First-principles data

When AgF (Fm-3m) is measured, the volume is 14.89 Å³/atom (diffraction). When rock-salt silver fluoride (Fm3̄m) is calculated with PBE, the volume is 15.8 Å³ per atom.
We ran LDA on Mn2FeCo (Pmmm) and found that its volume is 10.4 Å³ per atom.